[PET-MAD-S 1.6 (machine-learned potential)] ε-iron monosilicide, (111)-plane biaxial strain: -1%: volume = 11 Å³/atom
[non-SCC DFTB (tight binding)] w-boron nitride, ε_[0001] = +2%, uniaxial: volume = 6 Å³/atom [lab value: unstrained BN (F-43m): volume = 5.91 Å³/atom (diffraction)]
[PET-MAD-S 1.6 (machine-learned potential)] W4MoCAs4 (P3m1, no. 156), (11-20)-plane biaxial strain: -0.75%: volume = 15 Å³/atom
[PBE] NiIn2 (I4/mcm): volume = 19 Å³/atom
[PBE] HfZrTi2O8 (I-4, no. 82): volume = 11 Å³/atom
[PBEsol] FeSi-type ruthenium monosilicide, (001)-plane biaxial strain: +1.5%: volume = 13 Å³/atom
[PBE] HfCoNiSi2 (I-4m2), +1.5% uniaxial strain along [001]: volume = 14 Å³/atom
[LAK] AuMnSb (I-4m2, no. 119): volume = 23 Å³/atom [lab value: AuMnSb (F-43m): volume = 21.58 Å³/atom (diffraction)]
[PBEsol] Ag2CuAl (P3m1, no. 156): volume = 15 Å³/atom
[PBEsol] Rb4ZrSe4 (P-43m, no. 215), (110)-plane biaxial strain: -1%: volume = 36 Å³/atom
[PET-MAD-S 1.6 (machine-learned potential)] cubic molybdenum monocarbide: volume = 10 Å³/atom
[PET-OMat-S (machine-learned potential)] CuBePI (Pmm2), at 1 GPa: volume = 20 Å³/atom
[PET-OMAD-S (machine-learned potential)] Co2SSb2O (Pm), -0.75% biaxial strain in the (010) plane: volume = 15 Å³/atom
[PBEsol] Ti2Ag (I4/mmm), at 1.5 GPa: volume = 16 Å³/atom
[LDA] SnSiO4 (C2), +1.5% uniaxial strain along [010]: volume = 17 Å³/atom
[LDA] cubic perovskite strontium titanium oxide, ε_[111] = +1.5%, uniaxial: volume = 12 Å³/atom [lab value: unstrained SrTiO3 (Pm-3m): volume = 11.91 Å³/atom (diffraction)]
[SevenNet-l3i5 (machine-learned potential)] SrCd2P2 (P-3m1, no. 164): volume = 24 Å³/atom
[rev-vdW-DF2] 2H-tungsten(IV) selenide: volume = 21 Å³/atom [lab value: volume = 20.26 Å³/atom (diffraction)]
[PBEsol] Sc2Hf3C4O (R3m): volume = 12 Å³/atom
[r2SCAN] Cd5PbTe6 (C2/m, no. 12): volume = 29 Å³/atom
[PBE] ScZnAlC2 (P-4m2, no. 115), external pressure of 6 GPa: volume = 13 Å³/atom
[PBE] alpha-caesium lead iodide: volume = 52 Å³/atom [lab value: CsPbI3 (Pnma): volume = 44.51 Å³/atom (295 K, diffraction)]
[PBE+D3(BJ)] VSnS2Se2 (P3m1, no. 156), (0001)-plane biaxial strain: +2%: volume = 22 Å³/atom
[PBEsol] GaAl2 (P-3m1, no. 164): volume = 17 Å³/atom
[LDA] LiBr2F (P4/mmm, no. 123): volume = 20 Å³/atom
[PBE] Mn2PI (Cm): volume = 20 Å³/atom
[PET-MAD-S 1.6 (machine-learned potential)] TaW2Mo (Pmmm): volume = 16 Å³/atom
[PBE+D3(BJ)] β-mercuric sulfide: volume = 26 Å³/atom [lab value: volume = 25.05 Å³/atom (diffraction)]
[PBE] Ti3InN (Pm-3m): volume = 15 Å³/atom
[PBE] indium(III) antimonide, ε_[111] = -1.2%, uniaxial: volume = 36 Å³/atom [lab value: unstrained InSb (F-43m): volume = 33.85 Å³/atom (diffraction)]
[SevenNet-l3i5 (machine-learned potential)] Sn2SeS3 (R-3m, no. 166): volume = 25 Å³/atom
[GFN1-xTB (tight binding)] SiGe7 (Pmm2), +1% biaxial strain in the (001) plane: volume = 24 Å³/atom